Simulation summary

crystal  symmetry  case  method  remark  calculated band gap [eV]  experiment
Ag₃Na₅F₈  R3̄m  -  HSE06 hybrid DFT  -  3.79  -
SbTeI  C2/m  -  HSE06 hybrid DFT  -  1.22  SbTeI (phase not stated): optical gap = 1.28 eV (in the basal plane, light polarised E perpendicular to c)
rhombohedral LaGaO3  R-3c  -  HSE06 hybrid DFT  -  5.49  LaGaO3 (orthorhombic perovskite, Pnma): band gap = 4.4 eV
KNaSnSb2  I-4m2  -  HSEsol  -  0.00  -
PdNb2S5  C2/m  -  DFT (PBE)  -  0.00  band gap = 0 eV (a metal, no gap)
SrPb₂PF₁₁  P1  -  HSE06 hybrid DFT  -  6.02  -
OsRh₂Na₅O₈  C2/m  -  r2SCAN meta-GGA  -  0.26  -
Cd3U2Cl12  P-3  -  r2SCAN+rVV10  -  0.44  -
Sn₂BeBaS₆  P1  -  HSE06 hybrid DFT  -  2.93  -
ZnHfO3  R-3  -  HSE06 hybrid DFT  -  5.74  -
LiFe(PO4)(OH)  P-1  -  r2SCAN+rVV10  -  1.89  -
RuHoB₂  Pnma  -  DFT (PBE)  4f levels left out  0.00  -
rock-salt CaS  Fm3̄m  -  HSE06 hybrid DFT  -  3.38  band gap = 4.41 eV
Tl₂IBr  P4/mmm  -  HSE06 hybrid DFT  -  2.33  -
TaAlSrO₅  C2/c  -  HSE06 hybrid DFT  -  5.90  -
Na7Li5O6  C2  -  HSE06 hybrid DFT  -  4.28  -
VFeMnO₄  Imma  -  r2SCAN meta-GGA  -  0.00  -
MgSiAsP  Pmc2₁  -  HSE06 hybrid DFT  -  1.39  -
FeNaF₄  P2₁/c  -  r2SCAN+U  -  3.60  -
CsPO₃  Pnma  -  DD-r2SCANH with spin-orbit coupling  -  9.31  -
Ta₂CaO₆  Pmc2₁  start: r²SCAN  GW (G0W0 from r2SCAN)  -  4.90  Ta2CaO6 (phase not stated): band gap = 4.0 eV
WCuCsS₄  I4̄  -  HSE06 hybrid DFT  -  2.60  -
VCl₃  Fddd  -  DFT (PBE)  -  0.00  VCl3 (R-3): band gap = 2.08 eV (film, 1 layer, 4.3 K, scanning tunnelling spectroscopy)
Cu3PS4  Pmn21  -  HSE06 hybrid DFT  -  2.48  -
Mn₂NaCsAs₂  P4/nmm  -  r2SCAN+rVV10  -  0.97  -
KBaYF6  F-43m  -  HSE06 hybrid DFT  -  8.12  -
GdLiNa₂Br₆  R3  -  r2SCAN+rVV10  -  3.44  -
MnTe₂  Pnnm  -  r2SCAN+rVV10  -  0.00  -
CsSc(CO3)2  R-3m  -  r2SCAN meta-GGA  -  3.63  -
CdRbAs  P4/nmm  -  HSE06 hybrid DFT  -  0.82  -
AlSeBr₇  R3m  -  HSE06 hybrid DFT  -  2.32  -
AgSO₄  Ibam  -  HSE06 hybrid DFT  -  1.97  -